First-principles data

Ti$_2$RhAl$_5$ [Cmmm] | PBEsol | frequency of the lowest Γ-point optical mode (negative values denote imaginary frequencies): 109.7 cm-1 | EPC constant λ: 0.334 | electronic mean free path at room temperature: 6.580 nm
Ba2Au4ZnGaIn2 [C222], +2% biaxial strain in the (001) plane | MACE-MPA-0 (machine-learned potential) | frequency of the lowest Γ-point optical mode (negative values denote imaginary frequencies): 23.10 cm-1
Sn$_2$GePb$_5$ [Pm], (001) plane strained biaxially by +4.5% | r2SCAN | frequency of the lowest Γ-point optical mode (negative values denote imaginary frequencies): 18.72 cm-1
SrAl$_2$PtPb [I4mm] | r2SCAN | frequency of the lowest Γ-point optical mode (negative values denote imaginary frequencies): 62.34 cm-1
AuGaSTe [I212121], on the lattice of AgGaSTe | PET-OMAD-S (machine-learned potential) | frequency of the lowest Γ-point optical mode (negative values denote imaginary frequencies): -31.29 cm-1
MgLa$_2$InN [P4/mmm] | SevenNet-l3i5 (machine-learned potential) | frequency of the lowest Γ-point optical mode (negative values denote imaginary frequencies): -31.89 cm-1
CaInGa2 [Cmcm] | SevenNet-0 (machine-learned potential) | frequency of the lowest Γ-point optical mode (negative values denote imaginary frequencies): 49.21 cm-1
selenium [P4$_2$/mnm] | rVV10 | frequency of the lowest Γ-point optical mode (negative values denote imaginary frequencies): -44.10 cm-1
CrB-type vanadium monoboride, -2.4% [010] uniaxial strain | r2SCAN | frequency of the lowest Γ-point optical mode (negative values denote imaginary frequencies): 280.0 cm-1
BaCd$_4$La [F$\bar{4}$3m] | PET-OMat-S (machine-learned potential) | frequency of the lowest Γ-point optical mode (negative values denote imaginary frequencies): 57.46 cm-1
Zr$_2$PtNiGe$_2$ [R3m] | CAM-B3LYP | frequency of the lowest Γ-point optical mode (negative values denote imaginary frequencies): 107.3 cm-1
ZnGa$_2$SiAs$_4$ [I$\bar{4}$2m], (100) plane strained biaxially by +2% | PET-OMAD-S (machine-learned potential) | frequency of the lowest Γ-point optical mode (negative values denote imaginary frequencies): 75.37 cm-1
Cd4S3Se [P-4m2] | r2SCAN | frequency of the lowest Γ-point optical mode (negative values denote imaginary frequencies): 40.39 cm-1 | orientationally averaged electronic relative permittivity ε$_r$,∞: 5.753 | mean long-wavelength refractive index: 2.398; vs observed: CdSe0.25S0.75 (alloy, P63mc): refractive index = 2.32 (film, transmission)
Hf$_2$Mo$_3$Pt [R$\bar{3}$m], at the lattice parameters of Hf$_2$Ta$_3$Pt | PET-OMAD-S (machine-learned potential) | frequency of the lowest Γ-point optical mode (negative values denote imaginary frequencies): 72.02 cm-1
Cs2AuAs [Cmcm], at 4 GPa | PBEsol | frequency of the lowest Γ-point optical mode (negative values denote imaginary frequencies): 44.83 cm-1
purple gold (AuAl$_2$), (001) plane strained biaxially by +2.4% | HSE06 | frequency of the lowest Γ-point optical mode (negative values denote imaginary frequencies): 214.1 cm-1
ScCo3B2 [P6/mmm], +1% uniaxial strain along [11-20] | r2SCAN | frequency of the lowest Γ-point optical mode (negative values denote imaginary frequencies): 160.8 cm-1
In$_4$As$_3$P [Cm] | PET-MAD-S 1.6 (machine-learned potential) | frequency of the lowest Γ-point optical mode (negative values denote imaginary frequencies): 48.71 cm-1
WOF4 [I4] | r²SCAN+rVV10 | frequency of the lowest Γ-point optical mode (negative values denote imaginary frequencies): 114.7 cm-1
yttrium hexaboride [Pm$\bar{3}$m] | LDA | frequency of the lowest Γ-point optical mode (negative values denote imaginary frequencies): 112.4 cm-1
YSc2InN [P4/mmm], +0.75% uniaxial strain along [110] | PBEsol | frequency of the lowest Γ-point optical mode (negative values denote imaginary frequencies): 112.8 cm-1
Ta$_3$W$_5$ [Im$\bar{3}$m] | PET-MAD-S 1.6 (machine-learned potential) | frequency of the lowest Γ-point optical mode (negative values denote imaginary frequencies): 123.4 cm-1
Ruddlesden-Popper Ba$_2$ZrO$_4$ | HSE06 | frequency of the lowest Γ-point optical mode (negative values denote imaginary frequencies): 79.08 cm-1
Ga4PAs2Sb [I-4], -3% uniaxial strain along [110] | SevenNet-0 (machine-learned potential) | frequency of the lowest Γ-point optical mode (negative values denote imaginary frequencies): 72.28 cm-1
Tl$_3$Ga$_3$S$_3$Te$_2$Se [P31m] | LDA | frequency of the lowest Γ-point optical mode (negative values denote imaginary frequencies): 37.54 cm-1
CsBeAs [P$\bar{6}$m2] | MACE-MPA-0 (machine-learned potential) | frequency of the lowest Γ-point optical mode (negative values denote imaginary frequencies): 74.55 cm-1
Y$_2$ZnIn [P4/mmm], -1.2% [001] uniaxial strain | r2SCAN | frequency of the lowest Γ-point optical mode (negative values denote imaginary frequencies): 103.8 cm-1
V$_2$Pd$_2$C [R$\bar{3}$m] | HSE06 | frequency of the lowest Γ-point optical mode (negative values denote imaginary frequencies): 72.44 cm-1
InGa$_6$P$_7$ [Imm2], +2.4% biaxial strain in (001), no Poisson relaxation | PBEsol | frequency of the lowest Γ-point optical mode (negative values denote imaginary frequencies): 59.28 cm-1
RbCuSe [P63/mmc] | r2SCAN | frequency of the lowest Γ-point optical mode (negative values denote imaginary frequencies): 58.35 cm-1
Ti2NbV2Fe [C2/m], -4.5% biaxial strain in the (100) plane, other dimensions held | PET-OMat-S (machine-learned potential) | frequency of the lowest Γ-point optical mode (negative values denote imaginary frequencies): 120.1 cm-1
Ba$_2$Au [P$\bar{3}$m1], applied [11$\bar{2}$0]–[0001] shear of +3% | r2SCAN | frequency of the lowest Γ-point optical mode (negative values denote imaginary frequencies): 57.01 cm-1